Simulation summary

- MgAl2(PO4)2(OH)2·8H2O (space group P-1): DFT (r2SCAN) cell volume per atom 8.0 Å^3/atom
- Ca2ZnAl7 (space group P4mm): DFT (r2SCAN) cell volume per atom 20.3 Å^3/atom
- CrPa(PO4)2 (space group C2/m): r2SCAN+U cell volume per atom 12.4 Å^3/atom
- Ce4C4Br3 (space group P-1): DFT (r2SCAN) cell volume per atom 23.2 Å^3/atom
- ScMn3C (space group Pm-3m): DFT (r2SCAN) cell volume per atom 13.2 Å^3/atom
- RbOH·H2O (space group Cmc21): DFT (r2SCAN) cell volume per atom 11.5 Å^3/atom
- RbCd2InBr6 (space group C2/c): r2SCAN+rVV10 cell volume per atom 33.7 Å^3/atom
- CaPd2AsP (space group I4/mmm): DFT (r2SCAN) cell volume per atom 18.0 Å^3/atom
- La2Pd5Ga4 (space group Fmmm): DFT (r2SCAN) cell volume per atom 19.4 Å^3/atom
- Er2Pt (space group Pnma): DFT (r2SCAN) cell volume per atom 23.9 Å^3/atom [observed: volume = 23.92 Å³/atom (diffraction)]
- Mg2TiRh4Ge (space group P4/mmm): DFT (r2SCAN) cell volume per atom 14.2 Å^3/atom
- Rb3Ce2NdS6 (space group C2/m): r2SCAN+rVV10 cell volume per atom 29.4 Å^3/atom
- Fr2NpO4 (space group I4/mmm): r2SCAN+U cell volume per atom 21.5 Å^3/atom
- Rh3PtGe4 (space group Pm): DFT (r2SCAN) cell volume per atom 15.4 Å^3/atom
- sodium tetrafluoroaluminate (space group P21/c): DFT (r2SCAN) cell volume per atom 11.4 Å^3/atom [observed: NaAlF4 (Cmcm): volume = 11.84 Å³/atom (diffraction)]
- MgVAs2O7 (space group P21/c): r2SCAN+U cell volume per atom 12.8 Å^3/atom
- K2GaF5 (space group C2/m): DFT (r2SCAN) cell volume per atom 14.5 Å^3/atom
- dinickel boride (space group Fm-3m): DFT (r2SCAN) cell volume per atom 9.3 Å^3/atom [observed: Ni2B (I4/mcm): volume = 8.82 Å³/atom (diffraction)]
- Ti3ZnB4 (space group Pmmm): DFT (r2SCAN) cell volume per atom 10.1 Å^3/atom
- NbFeGe (space group P4/nmm): DFT (r2SCAN) cell volume per atom 14.9 Å^3/atom
- half-Heusler ScNiBi: DFT (r2SCAN) cell volume per atom 19.9 Å^3/atom
- ordered In1.5Ga4.5Sn (space group Immm): DFT (r2SCAN) cell volume per atom 21.8 Å^3/atom
- PdPt5Sn2 (space group Pbam): DFT (r2SCAN) cell volume per atom 16.2 Å^3/atom
- Sc3Sn4 (space group Cmcm): DFT (r2SCAN) cell volume per atom 24.2 Å^3/atom